Computed values

CsTiTe₂ [C2/c] / HSE / mean atomic volume: 43.3 Å3/atom
Rb₃K₃Cd₆AsP₅ [P31m] / HSE / mean atomic volume: 29.7 Å3/atom
Cs₃AgAuI [C2/c] / r²SCAN / mean atomic volume: 54.3 Å3/atom
L12 Pt₃In [Pm-3m] / r²SCAN / mean atomic volume: 16.2 Å3/atom; vs experiment: volume 15.86 Å³/atom (diffraction)
Sr₂Ca₃Zn₂ [C2/m] / r²SCAN / mean atomic volume: 36.7 Å3/atom
NbVNi₆ [P-6m2] / HSEsol / mean atomic volume: 11.1 Å3/atom
Ca₄MgNbO₆ [C2/m] / r²SCAN / mean atomic volume: 12.6 Å3/atom
CrGaSe₃ [P2₁/m] / r2SCAN+rVV10 / mean atomic volume: 23.5 Å3/atom; vs experiment: CrGaSe3 (Pnma): volume 23.41 Å³/atom (diffraction)
Sr₂SnSb₂ [Cmc2₁] / PET-OMat-S (machine-learned potential) / mean atomic volume: 35.5 Å3/atom
Ti₂FePt [P4/mmm] / r²SCAN / mean atomic volume: 14.1 Å3/atom
FeMo₅Co [Amm2] / EAM (force field) / mean atomic volume: 14.6 Å3/atom
Ti₂Ni₂Al [P4/mbm] / SevenNet-l3i5 (machine-learned potential) / mean atomic volume: 13.9 Å3/atom